| Formula | Space group | System | Method | Remark | Result | experiment |
|---|---|---|---|---|---|---|
| ZrRbCsBr3I3 | No. 5 | - | DFT-PBE | doubtful | average electron effective mass 1.41 mₑ | - |
| PtSnS3Se | No. 156 | (0001) in-plane biaxial strain of +1.6%, no out-of-plane cell relaxation | GW (G0W0 from PBE) | - | computed band gap 0.9 eV | - |
| IrLaP | No. 109 | -0.75% equibiaxial strain in (110) | DFT (r2SCAN) | without LO-TO splitting | highest optical phonon frequency at Γ 340 cm⁻¹ | - |
| Pt | - | - | CHGNet 0.3.0 (machine-learned potential) | - | modulus of rigidity (Hill average) 27.38 GPa; E_Hill 79.08 GPa; C11 256.3 GPa; C12 226.6 GPa; C44 41.19 GPa; Voigt-Reuss-Hill Poisson ratio ν_VRH 0.444 | shear modulus = 64 GPa (fcc), Young's modulus = 168 GPa (293 K), C11 = 347 GPa (fcc), C12 = 250.7 GPa (single crystal, 300 K), C44 = 76.5 GPa (single crystal, 300 K), Poisson's ratio = 0.395 (fcc) |
| ordered InTe0.25Se0.5S0.25 | - | 2D slab | DFT-PBE | doubtful | E_vac − E_CBM 4.1 eV | - |
| Sn2NaAs2 | No. 166 | - | r²SCAN+rVV10 | - | volume 25 Å^3/atom | volume = 25.55 Å³/atom (diffraction) |
| Ga3TeSeS | - | 2D slab | rSCAN | - | E_vac − E_CBM 3.8 eV | - |
| Cu3SnO | P-4m2 | - | DFT-PBE | - | density ρ 7.165 g/cm3; mean nearest-neighbour (NN) spacing 2.276 Å; a 3.767 Å; unit-cell parameter c 5.315 Å; mean distance d_avg of the 2 nearest atoms from the Cu site 2.232 Å | - |
| AgLiCl2 | No. 166 | under uniaxial strain of -1% in the [0001] direction | PBE+D3(BJ) | - | average electron effective mass 0.38 mₑ | - |
| ordered Sn0.5Si2Ge1.5C | No. 8 | under uniaxial strain of -2% in the [001] direction | WC | - | DOS near EF (about ±0.2 eV) 0.112 states/eV per atom | - |
| Ni7Pd2Fe2Mn | No. 25 | under uniaxial strain of +0.8% in the [010] direction | DFT-PBE | - | net magnetization 1.2 μ_B/atom | - |
| BiMg | No. 187 | -1% equibiaxial strain in (0001) | DFT (LDA) | - | DOS near EF (about ±0.2 eV) 0.506 states/eV per atom; Fermi velocity averaged over the Fermi surface 10.53 10⁵ m/s; strain energy per atom 0.716 meV/atom; ⟨σ∥⟩ (tension positive) -0.456 GPa | - |